compound; symmetry; system; theory; remark; V/N [Å3/atom]; experimental value
Sr2ZrTiO6; P4/mmm; 1 + 1 superlattice; PBEsol; -; 13.0; -
MoWGe2Si2; P4mm; 2 + 2 superlattice; PET-OMAD-S (machine-learned potential); -; 14.1; -
RuCo4; C2/m; -; PBEsol; -; 10.9; -
Al₄Ni₃CoSi₄; Cm; 2/2 superlattice; MACE-MPA-0 (machine-learned potential); -; 14.0; -
Pt2NiPdGe4; P21; 2 + 2 superlattice; SevenNet-l3i5 (machine-learned potential); -; 16.0; -
WNbCN; Pmm2; -; r2SCAN; -; 10.7; -
CuPtCoTi; Pmmm; -; PBEsol; -; 12.7; -
Sn₂ZrHfS₆Se₂; P3m1; 2/2 superlattice; SevenNet-l3i5+D3(BJ) (machine-learned potential); -; 22.9; -
BiLaTe₂F₂; P3m1; 1/1 superlattice; PBEsol; -; 26.6; -
InScO₃; P6₃/mmc; -; SevenNet-l3i5+D3(BJ) (machine-learned potential); -; 13.0; -
Zr₂SrBaO₆; Fm3̄m; -; CHGNet 0.3.0 (machine-learned potential); -; 15.1; -
Ti₂V₂Si₃Pd; Pmmm; -; PET-OMAD-S (machine-learned potential); doubtful: it relaxed to a cell whose proportions differ from the given one's by over 8%; 13.5; -
HfTiO4; I-4m2; 1 + 1 superlattice; LDA; -; 12.3; -
In₆P₅As; Cm; -; PBEsol; -; 25.8; -
NiCoSi₂Ge₂; R3m; 2/2 superlattice; MACE-MPA-0 (machine-learned potential); -; 14.4; -
AuSnAl₆; P4/nmm; 2/2 superlattice; PBEsol; -; 17.6; -
HgPbSTe; P3m1; -; PBE; -; 35.9; -
thallium lead iodide; Cmcm; -; PBEsol; -; 39.7; volume = 40.81 Å³/atom (diffraction)
PdBr2; R-3m; -; LDA; -; 22.2; PdBr2 (C2/c): volume = 27.39 Å³/atom (diffraction)
Mg₄SiGe; P4/mmm; 1/1 superlattice; r2SCAN; -; 21.2; -
TlYAuAgO₄; P6̄m2; 2/2 superlattice; PBEsol; -; 16.2; -
CsSc2CAs; P4mm; -; PBEsol; -; 28.8; -
TiAlW4; Cmmm; 1 + 1 superlattice; PBEsol; -; 15.5; -
Zn₂PI; P3m1; -; LDA; -; 23.7; -
TaNbMo2S8; Pm; 2 + 2 superlattice; r2SCAN+D3(BJ); -; 18.6; -
KTaO3; Amm2; -; PBE; -; 13.1; KTaO3 (Pm-3m): volume = 12.69 Å³/atom (298 K, diffraction)
MgCdZn2O4; P-4m2; 1 + 1 superlattice; LDA; -; 12.4; -
2H-tungsten diselenide; P6₃/mmc; -; MACE-MPA-0+D3(BJ) (machine-learned potential); -; 20.6; volume = 20.15 Å³/atom (diffraction)
NiFeHf; P4̄m2; 2/2 superlattice; MACE-MPA-0 (machine-learned potential); -; 14.1; -
Hf2Zr2CN3; C2/m; 2 + 2 superlattice; PET-OMAD-S (machine-learned potential); -; 11.8; -
indium antimonide; -; -; optB86b-vdW; -; 35.6; volume = 33.98 Å³/atom (diffraction)
RhCu₃N; Pm3̄m; -; MACE-MPA-0 (machine-learned potential); -; 11.5; -